orthorhombic CoPd₃ in Pmmn / EAM (force field) / cell volume per atom: 14.0 Å³ per atom
tetragonal Ga₅H₉ in I4mm, external pressure of 0.5 GPa / PET-MAD-S 1.6+D3(BJ) (machine-learned potential) / cell volume per atom: 16.1 Å³ per atom
orthorhombic trifluoroarsine in Ama2 / HSE06+D3 / cell volume per atom: 17.1 Å³ per atom
triclinic C₁₄H₄S₁₂ in P-1, external pressure of 6 GPa / HSE06+D3 / cell volume per atom: 12.3 Å³ per atom; vs observed: C14H4S12 (P-1) at ambient pressure: volume 15.67 Å³/atom (292 K, diffraction)
monoclinic aluminum orthoniobate in C2/m, uniaxial [010] strain of +1.5% / r²SCAN / cell volume per atom: 11.8 Å³ per atom
rhombohedral Pb₃Sn₂SSe₄ in R3m, ε_biax = -1.5% in the (0001) plane / r²SCAN / cell volume per atom: 27.6 Å³ per atom
orthorhombic Ag₂Te₂O₇ in Imma, ε_biax = +1.5% in the (001) plane / PBEsol / cell volume per atom: 13.1 Å³ per atom
trigonal Nb₃TeI₇ in P3m1, uniaxial [11-20] strain of +0.8% / r2SCAN+D3(BJ) / cell volume per atom: 32.3 Å³ per atom
rhombohedral Pb₂Sn₂MgSe₅ in R3m / PET-OMat-S (machine-learned potential) / cell volume per atom: 27.3 Å³ per atom
tetragonal BST 50/50 in P4/mmm, ε_biax = -0.8% in the (001) plane / r²SCAN / cell volume per atom: 12.2 Å³ per atom
PtAg3 in Pm-3m / MACE-MPA-0 (machine-learned potential) / cell volume per atom: 17.2 Å³ per atom
cubic LaPd₃B in Pm-3m / HSE06 / cell volume per atom: 16.9 Å³ per atom; vs observed: volume 15.13 Å³/atom (diffraction)
cubic perovskite BaNbO3 in Pm-3m, at 3 GPa / SCAN / cell volume per atom: 13.8 Å³ per atom; vs observed: BaNbO3 (Pm-3m) at ambient pressure: volume 13.18 Å³/atom (diffraction)
monoclinic GeIn₂S₄ in C2/m / PBEsol / cell volume per atom: 21.8 Å³ per atom
IrRu3 in C2/m / vdW-DF-C09 / cell volume per atom: 13.7 Å³ per atom
trigonal NbPt₄Se₈Te₂ in P3m1, external pressure of 0.5 GPa / rVV10 / cell volume per atom: 23.0 Å³ per atom
hexagonal SrAuAs in P-6m2, ε_biax = -1.2% in the (0001) plane / HSE06 / cell volume per atom: 24.6 Å³ per atom
rhombohedral Ta₃WS₆ in R3 / PBEsol / cell volume per atom: 17.1 Å³ per atom
tetragonal Cs₂FeBrF₆ in I4/mmm, ferromagnetic order / LDA+U (remark: doubtful: the cells may differ in a second way, such as a distortion that only some of them made, so their differences needn't come from the stated change) / cell volume per atom: 18.3 Å³ per atom
tetragonal LaV₂Si₂C in P4/mmm / r²SCAN / cell volume per atom: 15.5 Å³ per atom
tetragonal BaPbTa₂S₆ in P4/mmm / vdW-DF3-opt1 / cell volume per atom: 22.2 Å³ per atom
hexagonal NbMnAl in P6₃/mmc, opposite spins on successive (11-20) layers / r²SCAN / cell volume per atom: 15.7 Å³ per atom
trigonal CsMoTeO₆ in P312 / r²SCAN / cell volume per atom: 18.2 Å³ per atom
rhombohedral In₃Ga₄P₃Sb₄ in R3m, uniaxial [0001] strain of +1.5% / r²SCAN / cell volume per atom: 27.8 Å³ per atom